Simulation summary

formula  space group  case  method  remark  result  experimental value
Pt2SeTe3  P1  -  PBEsol  -  density of states within about 0.4 eV of the Fermi level 0.346 states/eV per atom  -
MoNb$_2$N$_3$  No. 12  -  SevenNet-l3i5 (machine-learned potential)  doubtful: it relaxed to a cell whose proportions differ from the given one's by over 8%  formation energy -0.66 eV/atom  -
Ru$_7$Pt$_3$  No. 38  uniaxial strain ∥ [001]: +2.4%  PBEsol  -  lattice constant a 4.295 Å; lattice constant b 2.696 Å; lattice constant c 24.14 Å; density 15.36 g/cm³; mean distance to the nearest neighbour 2.656 Å; shortest distance from Pt to its first shell of neighbours 2.650 Å  -
rhombohedral MgCuO₂  R3̄m, #166  -  PET-OMat-S (machine-learned potential)  -  volume 9.7 Å³/atom  -
Mn$_3$IrAl$_3$Sn  No. 187  -2.4% isotropic strain within the (0001) plane  PBE  -  lattice constant a 5.256 Å; lattice constant c 4.627 Å; density 8.353 g/cm³; mean distance to the nearest neighbour 2.600 Å; shortest distance from Ir to its first shell of neighbours 2.628 Å; longest distance from Ir to its first shell of neighbours 2.763 Å  -
L10 FePt  P4/mmm  -  SCAN  -  volume 13.5 Å³/atom  volume 13.70 Å³/atom (diffraction)
CuFe7C2  P4/mmm  -1% biaxial strain in the (001) plane  LDA  -  spin polarisation near the Fermi level -25.74 %; largest spin moment on one atom 2.934 μB; mean in-plane stress, positive in tension -6.003 GPa  -
ordered Mg$_{0.5}$Zn$_{0.5}$O  No. 166  +1.5% biaxial (0001) strain at constant perpendicular cell length  revTPSS  -  calculated smallest direct gap 2.545 eV  Mg0.5Zn0.5O (alloy, P63mc): band gap 4.5 eV (film)
Sn$_2$Ge$_2$S$_7$Se  No. 156  -  rev-vdW-DF2  -  lattice constant a 3.583 Å; lattice constant c 23.48 Å; density 4.364 g/cm³; mean distance to the nearest neighbour 2.531 Å  -
aluminium vanadate (AlVO$_4$)  No. 65  -  PBE  -  bulk modulus 202 GPa  -
MgO  Fm-3m  +1.6% biaxial strain in the (001) plane  HSE06@PBE  -  calculated band gap 6.25 eV  unstrained MgO (rocksalt, Fm-3m): band gap 7.5 eV (approximate value)
SbNbSe4  P-6m2  -  PBE+D3(BJ)  -  density 6.350 g/cm³; mean distance to the nearest neighbour 2.700 Å; lattice constant a 3.531 Å; lattice constant c 12.85 Å; mean distance from the Sb site to its 6 nearest neighbours 2.782 Å  -